DFT results

niobium selenide Nb5Se4 [I4/m], +1.5% uniaxial strain along [100], other dimensions held
functional: PET-OMAD-S (machine-learned potential)
energy relative to the unstrained cell: 2.162 meV/atom
uniaxial stress, positive in tension: 2.488 GPa

indium niobium bromide InNbBr5 [Imma]
functional: PET-MAD-S 1.6 (machine-learned potential)
volume: 38 Å³/atom

plutonium silicide PuSi [Pm-3m]
functional: LDA
volume: 19 Å³/atom
experiment: PuSi (Pnma): volume 21.85 Å³/atom (diffraction)

Ba3 S1 Se2 [Immm], +3% shear strain between [001] and [100]
functional: vdW-DF-C09
remark: doubtful
electron effective mass: 0.39 m_e

ruthenium iridium oxide RuIrO4 [Cmmm]
functional: optB88-vdW
volume: 11 Å³/atom

NbSn2Se2S4 [C2/m], -0.75% biaxial strain in the (001) plane
functional: rVV10
volume: 24 Å³/atom

As1 Sb1 Te3 [P1]
functional: Hartree-Fock
remark: doubtful: it includes the strain energy of another functional's geometry
energy relative to the P21/m order: -70.37 meV/atom

strontium cadmium titanium nitride SrCdTi2N4 [P4mm]
functional: HSE06
theoretical smallest direct gap: 1.494 eV

intermetallic NbAg3 [P4/nmm], -1.5% uniaxial strain along [001]
functional: PET-OMat-S (machine-learned potential)
volume: 18 Å³/atom

Mo2 Nb1 S3 Se3 [P3m1], -1% uniaxial strain along [1-100]
functional: r2SCAN+rVV10
density of states within about 0.2 eV of the Fermi level: 0.301 states/eV per atom

intermetallic FeCoPt4 [P2_1/m]
functional: HSE06
magnetic moment: 1.2 μB/atom

hafnium cobalt palladium germanide Hf2CoPd3Ge3 [Amm2]
functional: HSE06
density of states within about 0.2 eV of the Fermi level: 0.438 states/eV per atom

Cd3 Hg1 Se1 Te3 [P3m1]
functional: MVS
electron effective mass: 0.15 m_e

intermetallic YNb2Al4 [I4/mmm]
functional: PBEsol
volume: 18 Å³/atom

Ge4Si5C3 [Pm]
functional: GAM
volume: 16 Å³/atom

S1 Se1 Te1 Zn3 [Imm2]
functional: PBEsol
remark: without LO-TO splitting
highest zone-center phonon: 279 cm-1

sodium copper selenide NaCuSe [Cmme], -1% biaxial strain in the (001) plane
functional: MACE-MPA-0 (machine-learned potential)
remark: doubtful: it relaxed to a cell whose proportions differ from the given one's by over 8%
volume: 25 Å³/atom
experiment: unstrained NaCuSe (P4/nmm): volume 19.11 Å³/atom (diffraction)

intermetallic Mg3Pt2Ga4 [C2/m]
functional: PBEsol
volume: 17 Å³/atom

intermetallic Pd2Cu13 [P-1], -1.5% biaxial strain in the (001) plane
functional: r2SCAN
volume: 12 Å³/atom

AlGaN2 [P3m1]
functional: GW (G0W0 from LDA)
theoretical smallest direct gap: 4.355 eV

BaGd2O4 [Pnma]
functional: PBE+U
lattice constant a: 10.58 Å
lattice constant b: 3.536 Å
lattice constant c: 12.36 Å

indium gallium nitride InGaN2 [Cmmm]
functional: r2SCAN
formation energy: 1.1 eV/atom

Co1 H4 K2 O10 Se2 [P-1]
functional: PBEsol
magnetic moment: 0.2 μB/atom

intermetallic Ni2PtMn [Pmmm]
functional: PBEsol
density of states within about 0.4 eV of the Fermi level: 1.445 states/eV per atom
highest zone-centre vibration of the computed cell: 253.8 cm⁻¹
largest spin moment on one atom: 3.120 μB

potassium tantalum bromide K2TaBr6 [Fm-3m], +1.5% biaxial strain in the (001) plane, other dimensions held
functional: MS2
density of states within about 0.2 eV of the Fermi level: 1.042 states/eV per atom

lutetium cobalt germanide LuCoGe3 [I4mm]
functional: SevenNet-l3i5 (machine-learned potential)
shear modulus (Hill average): 13.57 GPa
Young's modulus (Hill average): 38.96 GPa
elastic constant C11: 134.3 GPa
elastic constant C12: 88.25 GPa
elastic constant C13: 87.30 GPa
elastic constant C33: 116.1 GPa

Cd5 Pb2 Se1 Te6 [R3m], on the lattice of Pb2Ge5SeTe6
functional: PBEsol
density of states within about 0.4 eV of the Fermi level: 0.302 states/eV per atom

Ag2 Cu1 Si1 Te4 [I-42m]
functional: MACE-MPA-0 (machine-learned potential)
lowest optical phonon at the zone centre (negative if imaginary): 44.25 cm⁻¹

magnesium molybdenum oxide Mg2MoO4 [C2/c]
functional: r2SCAN
remark: doubtful
hole mass (harmonic mean over directions): 4.257 m_e

Al1 As5 B4 [Imm2]
functional: r2SCAN
volume: 15 Å³/atom

Ta2SnO6 [C2/c], at 5 GPa
functional: HSE06
lattice constant a: 17.01 Å
lattice constant b: 4.824 Å
lattice constant c: 5.481 Å
density: 8.517 g/cm³
mean distance to the nearest neighbour: 1.923 Å
shortest distance from Ta to its first shell of neighbours: 1.864 Å

C3 S8 [P-1]
functional: GAM
remark: doubtful: it includes the strain energy of another functional's geometry
formation energy: 0.1 eV/atom